DFT results

cubic perovskite yttrium orthoaluminate / MACE-MPA-0 (machine-learned potential) / volume 10.2 Å³/atom; vs expt.: YAlO3 (P63/mmc): volume = 12.34 Å³/atom (diffraction)
rhombohedral MgCdPbGeO6 [R3] / mBJ / calculated E_g 1.63 eV
monoclinic ordered Ga0.5Al0.5Sb [Cm] / PBE / volumetric mass density 4.699 g/cm3 / mean distance to the closest neighbouring atom 2.689 angstrom / lattice parameter a 22.76 angstrom / b lattice parameter 4.390 angstrom / length of lattice vector c 7.220 angstrom / β (conventional cell) 90.01 deg
1T-PtSe2 [P-3m1], +2.4% biaxial strain in the (0001) plane / PBE+D3(BJ) / volume 20.1 Å³/atom; vs expt.: unstrained PtSe2 (P-3m1): volume = 20.18 Å³/atom (diffraction)
orthorhombic MnCoSi [Pnma] / PBE / density of electronic states g(E) within roughly 0.4 eV on either side of the Fermi level 0.681 states/eV per atom / electron spin polarization in an energy window around E_F -21.59 % / largest atomic spin magnetic moment 2.725 μB; vs expt.: ordered moment = 2.6 μB (for Mn, at 4.2 K, by neutron diffraction)
orthorhombic Mn3Ru3In2C2 [Pmmm] / MACE-MPA-0 (machine-learned potential) (remark: not the ground state) / min. optical phonon freq. at Γ (imag. as negative) 78.60 cm⁻¹
cubic tin nitride [I-43d] / PBE+D3 / calculated E_g 0.36 eV; vs expt.: Sn3N4 (γ, spinel, Fd-3m): band gap = 1.55 eV
chalcopyrite cadmium silicon arsenide, +3% biaxial strain in the (001) plane / PBE / lattice parameter a 6.159 angstrom / length of lattice vector c 10.68 angstrom / volumetric mass density 4.761 g/cm3 / mean distance to the closest neighbouring atom 2.485 angstrom / shortest bond length from As to its first coordination sphere 2.408 angstrom / distance from arsenic to the furthest atom in its first coordination sphere 2.717 angstrom; vs expt.: unstrained CdSiAs2 (I-42d): a = 5.88, c = 10.88 Å; unstrained CdSiAs2 (chalcopyrite, I-42d): density = 5.12 g/cm³ (X-ray density, X-ray diffraction)